C$_{10}$H$_{16}$CdN$_{6}$NiO$_{2}$ (space group C2/c, No. 15) by r2SCAN+rVV10 => volume 10.3 Å³ per atom
BaCuMgSe$_{3}$ (space group Cmcm, No. 63) by r2SCAN => volume 24.3 Å³ per atom
Ba$_{2}$LaNpS$_{6}$ (space group P2$_{1}$/c, No. 14) by r2SCAN+rVV10 => volume 28.6 Å³ per atom
SnGe3Se4 (space group Pmn21) by r2SCAN+rVV10 => volume 30.4 Å³ per atom
BaNb10SiO19 (space group P63) by r2SCAN => volume 12.2 Å³ per atom
YZn3 (space group Cmcm) by r2SCAN => volume 18.4 Å³ per atom [measured: YZn3 (Pnma): volume = 18.62 Å³/atom (diffraction)]
KMoBr6 (space group C2/c) by r2SCAN+U+rVV10 => volume 30.7 Å³ per atom
Ag$_{2}$Au$_{4}$Ga (space group Cmmm, No. 65) by r2SCAN => volume 18.3 Å³ per atom
Mn$_{3}$Cr$_{2}$Te$_{8}$ (space group P$\bar{3}$m1, No. 164) by r2SCAN+rVV10 => volume 26.1 Å³ per atom
C$_{13}$H$_{9}$N$_{3}$O$_{2}$ (space group P2$_{1}$, No. 4) by r2SCAN+rVV10 => volume 9.4 Å³ per atom
Sc3AsN (space group Cmcm) by r2SCAN => volume 16.4 Å³ per atom
PdPt$_{2}$Be$_{3}$ (space group P$\bar{3}$m1, No. 164) by r2SCAN => volume 11.3 Å³ per atom
Sc$_{2}$Mg$_{6}$Zr (space group P6/mmm, No. 191) by r2SCAN => volume 22.9 Å³ per atom
Na$_{2}$NiH$_{6}$ (space group Fm$\bar{3}$m, No. 225) by r2SCAN => volume 9.7 Å³ per atom
BaCo(SO$_{4}$)$_{2}$ (space group P$\bar{1}$, No. 2) by r2SCAN+U => volume 13.9 Å³ per atom
Pd$_{2}$Pt$_{5}$Sn (space group Pbam, No. 55) by r2SCAN => volume 15.7 Å³ per atom